First-principles data

formula	space group	method	E<sub>f</sub> [eV atom⁻¹]	experiment
As<sub>2</sub>O<sub>9</sub>Sr<sub>2</sub>V	Cc, #9	r²SCAN+U	-2.4	-
Ge<sub>2</sub>Mn<sub>3</sub>Sb	P6<sub>3</sub>/mmc, #194	r2SCAN meta-GGA	-0.1	-
Rb2MnF5	Cmc21	r²SCAN+U+rVV10	-3.0	-
Mn5Ni8Ge3	Pm-3m	r²SCAN+rVV10	-0.3	-
CuO<sub>6</sub>Ra<sub>2</sub>Te	I4/mmm, #139	r2SCAN meta-GGA	-1.9	-
Sr3CuFe2O8	Pmmm	r2SCAN meta-GGA	-2.2	-
Bi<sub>4</sub>Mg<sub>5</sub>Zn	P3m1, #156	HSE06+D3	-0.2	-
MgMnO<sub>7</sub>P<sub>2</sub>	C2, #5	r2SCAN meta-GGA	-2.6	-
AgC<sub>2</sub>N<sub>2</sub>Na	P6<sub>3</sub>/mmc, #194	r2SCAN meta-GGA	0.0	-
F<sub>3</sub>O<sub>3</sub>PSr<sub>2</sub>	Cc, #9	r2SCAN meta-GGA	-3.5	-
tetragonal LaOCl	P4/nmm	HSE06 hybrid DFT	-3.3	formation enthalpy = -1005 kJ/mol (powder, 298 K, LaCl3 hydrolysis equilibrium with La solution calorimetry)
Cr<sub>2</sub>CuMn<sub>2</sub>O<sub>8</sub>	C2/m, #12	r2SCAN meta-GGA	-1.9	-
Mn<sub>2</sub>N<sub>6</sub>Th<sub>3</sub>	I4/mmm, #139	r2SCAN meta-GGA	-1.4	-
CdCrFe<sub>2</sub>O<sub>6</sub>	P1, #1	r²SCAN+U	-1.7	-
BiCaNa	Pnma, #62	DFT (PBE)	-0.7	-
O<sub>7</sub>Pb<sub>2</sub>S<sub>3</sub>	Cm, #8	DFT (PBE)	-1.2	-